r²SCAN gives Sr2HgN2 in I4/mmm a density of 6.580 g/cm³, a mean distance to the nearest neighbour of 2.248 Å, a lattice constant a of 3.867 Å, a lattice constant c of 13.63 Å and a mean distance from the Hg site to its 2 nearest neighbours of 2.073 Å.
LDA gives HfZrC2 in P4/mmm a density of states within about 0.4 eV of the Fermi level of 0.152 states/eV per atom.
PBEsol predicts that rock-salt lithium bromide has a hole mass (harmonic mean over directions) of 1.007 m_e, a shear modulus (Hill average) of 19.06 GPa, a Young's modulus (Hill average) of 46.87 GPa, an elastic constant C11 of 52.78 GPa, an elastic constant C12 of 17.00 GPa and an elastic constant C44 of 19.88 GPa. Measurements on it find a shear modulus of 14.7 GPa (rock salt, 300 K, Hill average of single-crystal elastic constants, ultrasonic pulse), a Young's modulus of 37.67 GPa (NaCl structure, polycrystal, 298 K, Voigt-Reuss-Hill average of single-crystal constants, from single-crystal elastic constants), a C11 of 39.4 GPa (300 K), a C12 of 18.9 GPa (NaCl type, single crystal, 300 K, adiabatic) and a C44 of 18.85 GPa (NaCl type, single crystal, 300 K, adiabatic).
PBE predicts that hexagonal diamond silicon in P6_3/mmc (uniaxially strained by +2.4% along [11-20]) has an energy relative to the unstrained cell of 5.820 meV/atom and a uniaxial stress, positive in tension of 3.761 GPa.